Computed values

compound; symmetry; system; observed; method; remark; result
InTe-II; -; -; -; LDA; the same as without the splitting, since it is a metal in LDA; highest vibrational frequency at Γ including longitudinal-transverse optical splitting 92.9 cm^-1
ScNi₂; Fd3̄m; -; formation enthalpy = -129 kJ/mol, or -0.446 eV per atom (give or take 0.024, by direct synthesis calorimetry); r2SCAN+D3; -; ΔHf -0.50 eV atom⁻¹
L12 FeNi₃; Pm3̄m; -; -; revPBE+D3; -; ΔHf -0.08 eV atom⁻¹
Fe2VSn; Fm-3m; -; -; PBEsol; in its own antiferromagnetic order; total magnetic moment per atom 0.00 μB per atom
Tb₄GaSbS₉; Aea2; -; -; vdW-DF2; -; ΔHf -1.68 eV atom⁻¹
CaTa4O11; P6322; -; -; PBE+D3; -; ΔHf -2.96 eV atom⁻¹
full-Heusler Co₂FeGe; -; -; formation enthalpy = -46.39 kJ/mol (powder, 298 K, high-temperature direct synthesis calorimetry); rev-vdW-DF2; -; ΔHf -0.14 eV atom⁻¹
TbFeO₃; Pnma; -; static permittivity = 21.7 (orthorhombic perovskite, single crystal, along c, 300 K, infrared reflectivity fit); r2SCAN+U, with HSE06's ε∞; -; static dielectric constant ε0 23.5
Sc₅Si₃; P6₃/mcm; -; formation enthalpy = -719.1 kJ/mol (solute-solvent drop calorimetry at 1473 K); MACE-MPA-0 (a learned potential that was trained on PBE), at its own relaxed structure and not DFT's; -; ΔHf -0.77 eV atom⁻¹
delta-Y2S3; P21/m; -; -; PBEsol; -; "a-axis lattice constant 10.095 Å; cell length b 3.981 Å; unit cell dimension c 17.393 Å; β 98.66 deg"
Nd3Te4; I-43d; -; -; LAK; -; ΔHf -1.49 eV atom⁻¹
CsLu₇Se₁₁; Cmce; on the r2SCAN+rVV10 structure; -; LC-ωPBE; -; calculated minimum vertical gap between the valence and conduction bands 6.90 eV
wurtzite CdSe; -; -; zone-centre TO phonon = 5.13 THz, or 171 cm⁻¹; RPBE; the highest polar mode's; TO phonon frequency at Γ 146 cm^-1
Li₂MoO₃(TeO₃); P2₁/c; -; -; PBEsol; -; ΔHf -1.86 eV atom⁻¹
wulfenite (PbMoO₄); -; -; C33 = 92 GPa (wulfenite, 298 K), C44 = 26.4 GPa (experiment of Gabrielyan 1975), C66 = 33.7 GPa (experiment of Coquin 1971); B3LYP; -; "stiffness matrix element C33 87.7 GPa; stiffness matrix element C44 23.1 GPa; stiffness matrix element C66 30.2 GPa"
PbCl2-type ThS₂; Pnma; -; volume = 22.25 Å³/atom (diffraction); PBE; -; mean atomic volume 22.6 Å³/atom
GdPdBi; F-43m; -; -; PBE0; -; B0 85 GPa
sigma-phase Ta₂Al; -; -; -; r2SCAN+D4; -; mean atomic volume 16.9 Å³/atom
delafossite CuGaO₂; R3̄m; -; -; r2SCANh; -; highest vibrational frequency at Γ including longitudinal-transverse optical splitting 772 cm^-1
Zn3In2S6; P3m1; on the r2SCAN+rVV10 structure; band gap = 2.8 eV (optical absorption); B3LYP; -; calculated minimum vertical gap between the valence and conduction bands 1.03 eV
inverse Heusler Fe₂CoSi; -; -; -; PBEsol; -; mean atomic volume 10.6 Å³/atom
Ca₃Al₂Si₃O₁₂; Ia3̄d; -; -; PBE; -; ε∞ 3.23
ThOSe; P4/nmm; -; a = 4.018, c = 7.02 Å (single crystal, 100 K, single-crystal X-ray diffraction); HSE06; -; "a-axis lattice constant 4.021 Å; unit cell dimension c 7.042 Å"
monteponite (CdO); -; -; a = 4.695 Å (NaCl type, slightly oxygen-deficient, about CdO0.995); BLYP; -; a-axis lattice constant 4.833 Å
SnF₄; I4/mmm; -; a = 4.048, c = 7.93 Å (SnF4 type); r2SCAN; -; "a-axis lattice constant 4.077 Å; unit cell dimension c 7.867 Å"
brannerite-type MgV₂O₆; -; -; -; r2SCAN; -; calculated minimum vertical gap between the valence and conduction bands 3.01 eV
Au₂HfAl; Fm3̄m; -; -; optB86b-vdW; -; ΔHf -0.53 eV atom⁻¹
KOs₂O₆; Fd3̄m; -; -; HSE06+D3; -; ΔHf -1.05 eV atom⁻¹
Pt₂B; P6₃/mmc; -; -; BLYP; -; ΔHf -0.14 eV atom⁻¹
ThOS; P4/nmm; -; a = 3.96, c = 6.75 Å (tetragonal); BLYP; -; "a-axis lattice constant 4.033 Å; unit cell dimension c 6.913 Å"
Tl3PS4; Pnma; -; volume = 26.53 Å³/atom (diffraction); HSE06; -; mean atomic volume 29.0 Å³/atom
GdB₆; Pm3̄m; -; Young's modulus = 209 GPa (polycrystal, 96.7% dense), C11 = 467 GPa (single crystal, 200 K, ultrasonic), C12 = 51 GPa (single crystal, 200 K, ultrasonic); r2SCAN+rVV10; -; "rigidity modulus μ of the isotropic aggregate 104 GPa; orientation-averaged Young's modulus 261 GPa; ν_iso 0.260; stiffness matrix element C11 494 GPa; stiffness matrix element C12 24.6 GPa; stiffness matrix element C13 24.6 GPa"